Formula & Symmetry & System & Method & Remark & Result & measured \\
\hline
C₁₁H₄O₃S₂ & P2₁ & - & r2SCAN+rVV10 & - & shortest C–H distance 1.08 Å; shortest C–O distance 1.22 Å; closest C–C contact distance 1.39 Å; shortest C–S distance 1.69 Å & - \\
ZrAgAuZn & F-43m & - & DFT (r2SCAN) & - & lightness (L*) 72; a* coordinate in CIELAB color space -2; color parameter b* 5; C* 6 & - \\
Sr₂Rh₄PdSn₃ & P-4m2 & - & DFT (r2SCAN) & - & Pd quadrupolar coupling magnitude 1.48 MHz; highest zero-field quadrupole resonance frequency of the Pd nuclei 0.444 MHz & - \\
Ca₅Zn₂Bi & I4/mcm & - & DFT (r2SCAN) & - & Bi quadrupolar coupling magnitude 82.4 MHz; highest zero-field quadrupole resonance frequency of the Bi nuclei 13.7 MHz & - \\
TlBiIn₂Br₆ & P2₁/c & - & r2SCAN+rVV10 & - & shortest Bi–Br distance 2.86 Å; shortest In–Br distance 3.13 Å; shortest Tl–Br distance 3.24 Å & - \\
Fr₂MnCl₆ & Fm-3m & - & r2SCAN+U+rVV10 & - & distance to the convex hull 0.0 meV/atom; mass density 4.37 g/cm³; formation energy E_f calculated with spin–orbit coupling (SOC) -1.669 eV atom⁻¹ & - \\
CaIrF6 & R-3 & - & DFT (r2SCAN) & - & magnetic Curie temperature 0.92 K; T_MF 1.2 K; T_CW 1.2 K; bandwidth of the spin-wave dispersion 1.3 meV; stiffness constant D in the magnon dispersion E = Dq² 2.8 meV Å²; micromagnetic exchange constant 0.01 pJ/m & - \\
Ba2RuCuN & P4/mmm & - & r2SCAN+rVV10 & - & n(N 2p) per atom summed over filled states 4.1; DOS-weighted average of E − E_F over occupied N 2p states -3.95 eV & - \\
FePa₂S₆ & P2₁/c & - & DFT (r2SCAN) & - & m* of holes at 5° from the normal to (001) 0.71 mₑ; hole mass 5° off the a-axis 2.0 mₑ; m_h* along b 3.6 mₑ & - \\
LiCuVO4 & Imma & - & r2SCAN+U & - & Cu quadrupolar coupling magnitude 95.1 MHz; highest zero-field quadrupole resonance frequency of the Cu nuclei 47.5 MHz; principal EFG component V_zz at the V site -1.35 ×10²¹ V/m²; η of the EFG at V 0.39; V quadrupolar coupling magnitude 1.69 MHz; highest zero-field quadrupole resonance frequency of the V nuclei 0.357 MHz & - \\
C₆H₈Br₂HgN₂ & P-1 & - & r2SCAN+rVV10 & - & C45 2.3 GPa; C46 0.5 GPa; C56 1.6 GPa & - \\
La₂₁Fe₈Sn₇C₁₂ & Fm-3m & - & DFT (r2SCAN) & - & density of states at the Fermi level with spin-orbit coupling 0.36 per eV per atom & - \\
Pd₄Pt₃In & C2/m & - & DFT (r2SCAN) & - & shortest Pd–Pt distance 2.76 Å; shortest Pd–In distance 2.79 Å & - \\
HfCo₅P₂ & Immm & - & DFT (r2SCAN) & - & n(Hf 5d) per atom summed over filled states 3.1; DOS-weighted average of E − E_F over occupied Hf 5d states -3.14 eV; n(Co 3d) per atom summed over filled states 7.9; DOS-weighted average of E − E_F over occupied Co 3d states -2.09 eV; n(P 3p) per atom summed over filled states 3.7; DOS-weighted average of E − E_F over occupied P 3p states -5.80 eV & - \\
La₆AlTe₅ & C2/m & - & r2SCAN+rVV10 & - & ħω_p 3.23 eV; √⟨v_F²⟩ 5.23 ×10⁵ m/s; bulk resistivity × electron mean free path 25.3 ×10⁻¹⁶ Ω m²; ħω_p,min 3.15 eV; largest principal value of ω_p 3.32 eV; resistivity × MFP along the best axis 24.1 ×10⁻¹⁶ Ω m² & - \\
Pt3Si4 & C2/m & - & DFT (r2SCAN) & - & small-sphere absorption in water over the 400–700 nm range 20 μm²/μm³; small-sphere absorption in water over the 700–1350 nm range 7.0 μm²/μm³ & - \\
CaRhIn & Pnma & - & DFT (r2SCAN) & - & mean atomic volume 21.8 Å3/atom & - \\
MgCoRhAl & F-43m & - & DFT (r2SCAN) & - & ħω_p 4.67 eV; √⟨v_F²⟩ 6.47 ×10⁵ m/s; bulk resistivity × electron mean free path 14.8 ×10⁻¹⁶ Ω m² & - \\
CaSn₂S₄ & Ama2 & 119Sn Mössbauer resonance & r2SCAN+rVV10 & - & average Mössbauer isomer shift (IS) referenced to CaSnO₃ or SnO₂ 2.52 mm/s & - \\
Cs₂HgF₆ & P6₃mc & - & r2SCAN shifted to the HSE06 gap & - & calculated energy difference ΔE (absorption onset minus band gap) 0.04 eV; direct optical absorption onset E_onset at 10 μm⁻¹ 3.56 eV; absorption coefficient at 589 nm from direct transitions 0.00 per μm; ideal solar cell efficiency η (thickness L = 0.5 μm, direct absorption) 4.0 % & - \\
AgGe₂BO₆ & C2/c & - & r2SCAN shifted to the HSE06 gap & - & index of refraction along b at a wavelength of 589 nm 1.75; 589 nm refractive index along an indicatrix axis inclined at 3° to a 1.75; refractive index (589 nm, nearly ⊥ ab plane) 1.78 & - \\
Ti₆BiN & R-3m & - & DFT (r2SCAN) & - & orbital-resolved DOS at E_F for Ti 3d (eV⁻¹ per Ti atom) 0.85; orbital-resolved DOS at E_F for Bi 6s (eV⁻¹ per Bi atom) 0.020; orbital-resolved DOS at E_F for Bi 6p (eV⁻¹ per Bi atom) 0.063; orbital-resolved DOS at E_F for N 2p (eV⁻¹ per N atom) 0.034 & - \\
Cs₃CeAc₂Te₆ & C2/m & - & r2SCAN+rVV10 & - & conduction-band density-of-states effective mass 15 mₑ; N_C (300 K) 1.5e+21 cm^-3; energy separation to the next conduction band of the same spin 0.00 eV; E_CBM(opposite spin) − E_CBM 0.20 eV; hole DOS mass m_dh 17 mₑ; valence-band effective DOS at 300 K 1.8e+21 cm^-3 & - \\
ZrTa₈Nb₂ & C2/m & - & DFT (r2SCAN) & - & Nb quadrupolar coupling magnitude 8.08 MHz; highest zero-field quadrupole resonance frequency of the Nb nuclei 1.34 MHz & - \\
SrRu(PO₄)₂ & C2/m & - & r2SCAN shifted to the HSE06 gap & - & calculated energy difference ΔE (absorption onset minus band gap) 0.09 eV; direct optical absorption onset E_onset at 10 μm⁻¹ 3.20 eV; absorption coefficient at 589 nm from direct transitions 0.00 per μm; ideal solar cell efficiency η (thickness L = 0.5 μm, direct absorption) 8.4 % & - \\
Ce₃Ir₂B₂N₃ & I4/mmm & - & DFT (r2SCAN) & - & g(E_F) 0.54 per eV per atom & - \\
MgAg₂Zn & Imm2 & - & DFT (r2SCAN) & - & mean atomic volume 16.6 Å3/atom & MgAg2Zn (Fm-3m): volume = 16.78 Å³/atom (diffraction) \\
TbRu₄P₁₂ & Im-3 & - & DFT (r2SCAN) & - & shear modulus G 107 GPa; elastic modulus (E) 267 GPa; Poisson's coefficient ν 0.25; mass density 5.95 g/cm³; bulk modulus (K) 176 GPa; A_U 0.01 & - \\
Ni₂MnPtO₈ & P2/m & - & r2SCAN+U & - & orbital-resolved DOS at E_F for Ni 3d (eV⁻¹ per Ni atom) 0.32; orbital-resolved DOS at E_F for Mn 3d (eV⁻¹ per Mn atom) 0.16; orbital-resolved DOS at E_F for Pt 5d (eV⁻¹ per Pt atom) 0.22; orbital-resolved DOS at E_F for O 2p (eV⁻¹ per O atom) 0.27 & - \\
Sr₃PdPt₆B₂ & R-3m & - & DFT (r2SCAN) & metallic, and in good metals electrons carry most of the heat & Pugh's ratio B/G 2.18; longitudinal wave speed c_L 4.14 km/s; S-wave velocity V_S 2.21 km/s; average sound velocity 2.47 km/s; Debye temperature θ_D 283 K; minimum lattice thermal conductivity 0.71 W/(m·K) & - \\
Na2Mn3I2Cl6 & R-3m & - & hybrid DFT (HSE06) & - & maximum absolute local magnetic moment on Mn (atomic-sphere integration) 4.52 μ_B & - \\
NaCa3SbO6 & R-3c & - & hybrid DFT (HSE06) & - & calculated minimum direct band gap 5.39 eV; calculated band gap with SOC 5.15 eV; calculated lowest direct bandgap including spin-orbit interaction 5.38 eV & - \\